[DFT (PBEsol)] BaSrZr2O6 (space group Fm-3m): volume = 14.3 Å³/atom
[DFT (PBE)] PdAu5Sn2 intermetallic (space group Pmm2, No. 25): volume = 19.0 Å³/atom
[SevenNet-0+D3(BJ) (machine-learned potential)] anatase TiO2 (space group I41/amd): volume = 11.5 Å³/atom; vs experiment: volume = 11.36 Å³/atom (diffraction)
[MACE-MPA-0 (machine-learned potential)] Mn3FeGe4 (space group R3), at 2 GPa: volume = 13.1 Å³/atom
[MACE-MPA-0 (machine-learned potential)] calcium lead hafnium oxide CaPbHf2O6 (space group Amm2, No. 38): volume = 13.9 Å³/atom
[DFT (PBE)] Si3GeSn2 (space group F222): volume = 20.4 Å³/atom
[PBE+D3(BJ)] hafnium platinum chloride HfPtCl6 (space group P312, No. 149), at 3 GPa: volume = 21.1 Å³/atom
[DFT (PBE)] rock-salt PbTe (space group Fm-3m), -0.5% biaxial strain in the (001) plane: volume = 35.0 Å³/atom; vs experiment: unstrained PbTe (Fm-3m): volume = 33.73 Å³/atom (diffraction)